compound, space group, method, average volume per atom [Å^3/atom], experiment
NASICON-type lithium titanium phosphate, -, r2SCAN, 12.2, volume = 12.11 Å³/atom (diffraction)
chromium titanium tantalum sulfide (CrTiTaS2), "I4mm, #107", r2SCAN, 16.4, -